{"compound": "ScSi2TaO8", "space_group": "I-4m2, #119", "method": "HSEsol", "calculated bandgap [eV]": 5.28}
{"compound": "TaRh (101) surface", "space_group": "P4/mmm, #123", "system": "4.6 Å film", "measured": "bulk TaRh (phase not stated): band gap = 0 eV (a metal, no gap)", "method": "PBEsol+DMFT", "calculated bandgap [eV]": 0.00}
{"compound": "Sc5Ni4Zn (110) surface", "space_group": "P4/mmm, #123", "system": "6.7 Å film", "method": "GGA-PBEsol", "calculated bandgap [eV]": 0.00}
{"compound": "MoVC2", "system": "film with its surfaces parallel to the (10-10) planes, about 10 Å thick, with B for the outermost C", "method": "HSE06", "calculated bandgap [eV]": 0.00}
{"compound": "V6Mo", "system": "(100) film, about 9 Å thick ({332} on the underlying cubic axes)", "method": "HSE06", "calculated bandgap [eV]": 0.00}
{"compound": "ZrMo4 (100) surface", "space_group": "I4/m, #87", "system": "3.6 Å film", "method": "HSEsol", "calculated bandgap [eV]": 0.00}
{"compound": "MoCu", "space_group": "P4/mmm, #123", "method": "HSE06", "calculated bandgap [eV]": 0.00}
{"compound": "LaPdNiGe2 (100) surface", "space_group": "P4/nmm, #129", "system": "4.2 Å film", "method": "optB86b-vdW", "calculated bandgap [eV]": 0.00}
{"compound": "Ba8ZnGa2 (110) surface", "space_group": "C2/m, #12", "system": "5.5 Å film", "method": "HSE06", "calculated bandgap [eV]": 0.00}
{"compound": "MgSb2F8", "space_group": "C2/m, #12", "method": "N12-SX", "calculated bandgap [eV]": 6.26}
{"compound": "CdGeBr4", "space_group": "C2/m, #12", "system": "2D sheet, 1 layer", "method": "HSE12s", "calculated bandgap [eV]": 3.64}
{"compound": "Mg5Sb (100) surface", "space_group": "Cmmm, #65", "system": "4.4 Å film", "method": "HSE06", "calculated bandgap [eV]": 0.00}
{"compound": "tetragonal GeP (110) surface", "system": "12.5 Å film", "measured": "bulk GeP (C2/m): band gap = 0.9 eV", "method": "HISS", "calculated bandgap [eV]": 0.00}
{"compound": "Ti6Al2O", "space_group": "P-3m1", "system": "(10-10) surface, 9.9 Å film", "method": "r²SCAN", "calculated bandgap [eV]": 0.00}
{"compound": "ordered Fe5Sn0.5Si0.5", "space_group": "C2/m, #12", "method": "v2-sregTM", "calculated bandgap [eV]": 0.00}
{"compound": "Ta3Mo (100) surface", "space_group": "I4/mmm, #139", "system": "6.9 Å film", "method": "HSE06", "calculated bandgap [eV]": 0.00}
{"compound": "BaVAs2O8 (100) surface", "space_group": "C2/m, #12", "system": "8.2 Å film", "method": "HSE06", "calculated bandgap [eV]": 1.93}
{"compound": "hcp Sn (11-20) surface", "space_group": "P63/mmc, #194", "system": "10.1 Å film", "measured": "bulk Sn (α): band gap = 0.0 eV (300 K, direct)", "method": "HSE06", "calculated bandgap [eV]": 0.00}
{"compound": "Mg2Ag2In (100) surface", "space_group": "P4/mbm, #127", "system": "11.3 Å film", "method": "BLYP", "calculated bandgap [eV]": 0.00}
{"compound": "Cr2Ag2SbS6", "space_group": "C2/m", "system": "(010) surface, 10.7 Å film", "method": "HSE06", "calculated bandgap [eV]": 0.92}
{"compound": "Ti3Cu4Si2 (10-10) surface", "space_group": "P-62m, #189", "system": "20.9 Å film", "method": "HISS", "calculated bandgap [eV]": 0.00}
{"compound": "CuSn2 (110) surface", "space_group": "Fm-3m, #225", "system": "11.3 Å film", "method": "GGA-PBEsol", "calculated bandgap [eV]": 0.00}
{"compound": "Fe2O3 (0001) surface", "space_group": "R-3c, #167", "system": "6.6 Å film", "measured": "bulk Fe2O3 (R-3c): band gap = 2.3 eV (approximate)", "method": "LDA", "calculated bandgap [eV]": 0.00}
{"compound": "K3F2Br (100) surface", "space_group": "Immm, #71", "system": "4.3 Å film", "method": "HSE06", "calculated bandgap [eV]": 5.16}